Calculated properties

Calculations on K₂Ga₄O₇ (C222₁) with PBE0 yield a calculated least direct gap of 5.14 eV, a calculated band gap with spin-orbit coupling of 5.02 eV, a density of 4.01 g/cm³ and an energy above competing phases of 50 meV/atom. With hybrid DFT (HSE06), we obtain for MgZn3S4 (P-43m) a calculated least direct gap of 3.63 eV. When Zn0.75Mg0.25S (alloy, P63mc) is measured, the band gap is 3.95 eV (film, 300 K, optical transmission). Calculations on Mg₂PtO₄ (Imma) with hybrid DFT (HSE06) yield a calculated least direct gap of 2.90 eV. With hybrid DFT (HSE06), we obtain for Mg₂CdSeS₂ (Cmc2₁) a calculated least direct gap of 3.44 eV. With hybrid DFT (HSE06), we obtain for LiAgCl₄ (C2/c) a calculated least direct gap of 1.73 eV. Calculations on Rb₂BaNb₂O₇ (C2/m) with hybrid DFT (HSE06) yield a calculated least direct gap of 3.53 eV and a calculated band gap with spin-orbit coupling of 3.14 eV. With hybrid DFT (HSE06), we obtain for CaTe (calcium telluride) (F-43m) a calculated least direct gap of 3.97 eV and a calculated band gap with spin-orbit coupling of 3.65 eV. When CaTe (Fm-3m) is measured, the optical gap is 4.1 eV. Calculations on PaCF (R-3m) with hybrid DFT (HSE06) yield a calculated least direct gap of 1.41 eV. With r2SCAN+U, we obtain for Co(IO₃)₂ (cobalt(II) iodate) (P2₁) a calculated least direct gap of 3.05 eV. Calculations on FeOF (iron oxyfluoride) (P4₂/m) with r2SCAN+U yield a calculated least direct gap of 2.77 eV. With hybrid DFT (HSE06), we obtain for TlAc₃O₆ (Cmc2₁) a calculated least direct gap of 3.09 eV. With hybrid DFT (HSE06), we obtain for RbSb (P2₁2₁2₁) a calculated least direct gap of 1.09 eV, a density of 3.93 g/cm³ and an energy above competing phases of -48 meV/atom. As measured, RbSb (P212121) has a band gap of 0.88 eV and a density of 4.08 g/cm³ (X-ray). Calculations on Cd2SnGeP4 (I-4) with hybrid DFT (HSE06) yield a calculated least direct gap of 1.40 eV. Calculations on ZnAlPS (R3m) with r2SCANh yield a calculated least direct gap of 3.19 eV, a density of 3.22 g/cm³ and an energy above competing phases of -7 meV/atom. With r2SCANh, we obtain for Ba3Ga3NbSi2O14 (P321) a calculated least direct gap of 5.12 eV, a density of 5.06 g/cm³ and an energy above competing phases of -14 meV/atom. With hybrid DFT (HSE06), we obtain for AlTa2O6 (Cmmm) a calculated least direct gap of 1.17 eV and a calculated band gap with spin-orbit coupling of 1.05 eV. Calculations on CuBe₂GaS₄ (I-42m) with hybrid DFT (HSE06) yield a calculated least direct gap of 3.57 eV. Calculations on BaAg₂Te₂ (Pnma) with hybrid DFT (HSE06) yield a calculated least direct gap of 1.45 eV. With hybrid DFT (HSE06), we obtain for RhBO₃ (R-3c) a calculated least direct gap of 3.27 eV. With hybrid DFT (HSE06), we obtain for Cs₅AgTi₆Se₂₇ (P31c) a calculated least direct gap of 1.31 eV. Calculations on antifluorite lithium oxide with hybrid DFT (HSE06) yield a calculated least direct gap of 7.10 eV. With hybrid DFT (HSE06), we obtain for Ba5Ta4O15 (P-3m1) a calculated least direct gap of 4.58 eV and a calculated band gap with spin-orbit coupling of 4.46 eV. Experimentally, it has a band gap of 4.5 eV (powder, diffuse reflectance). Calculations on ordered BaHf₀.₅Ti₀.₅O₃ (P4mm) with hybrid DFT (HSE06) yield a calculated least direct gap of 4.14 eV, a calculated band gap with spin-orbit coupling of 4.10 eV, a density of 7.22 g/cm³ and an energy above competing phases of 1 meV/atom. Experiment gives BaHf0.5Ti0.5O3 (alloy, amorphous) an optical gap of 4.6 eV (film, direct allowed transition fit, spectroscopic ellipsometry). With hybrid DFT (HSE06), we obtain for MgMnGa₄Se₈ (P-4) a calculated least direct gap of 2.83 eV.